Computed values

* Co2Si in Pnma: PET-OMat (a learned potential that was trained on PBE), at its own relaxed structure and not DFT's E_form -0.46 eV/atom; vs experiment: formation enthalpy = -123 kJ/mol (powder, 298 K, Knudsen effusion mass spectrometry)
* NaB₃O₅ in No. 14: vdW-DF2 unit-cell parameter a 9.052 angstrom, b 11.212 angstrom, cell length c 12.210 angstrom, unit-cell angle β 90.36 degrees
* P-phase NbNaO₃, based on the r2SCAN crystal structure: r²SCAN0 computed Eg (direct) 4.94 eV; vs experiment: smallest direct gap = 4.45 eV (295 K, spectroscopic ellipsometry)
* MgGa2S4 in C2/c, on the r2SCAN structure: r²SCAN with independent particles and r²SCAN's gap, at 589 nm refractive index (RI) 2.49, double refraction 0.0746
* rock salt GdAs: rev-vdW-DF2 E_form -1.58 eV/atom; vs experiment: formation enthalpy = -74.4 kcal/mol (NaCl structure)
* rock-salt RbH in Fm-3m: DFT-PBEsol unit-cell parameter a 5.929 angstrom; vs experiment: a = 6.037 Å (X-ray diffraction)
* Al₂Gd in No. 227: DFT (LDA) unit-cell parameter a 7.754 angstrom; vs experiment: a = 7.903 Å (MgCu2 type (C15), X-ray diffraction)
* 211 MAX phase AlCr₂C: r²SCAN0 m_spin(Cr) 2.74 μB, m_spin(C) 0.55 μB